Crystal; Symmetry; Functional; Result; observed
triclinic BaTaNbO6; No. 2; r2SCANh; heat of formation -3.2 eV/atom; -
InSiAs; Imm2; HSE06; theoretical E_gap 1.2 eV; -
tetragonal sodium yttrium fluoride (NaYF4); No. 141; r²SCAN; heat of formation -4.0 eV/atom; NaYF4 (alloy, P-6): formation enthalpy -2311 kJ/mol (298 K, oxide melt solution calorimetry)
monoclinic Mg5SnO4(BO3)2; No. 10; r²SCAN; B0 148 GPa; -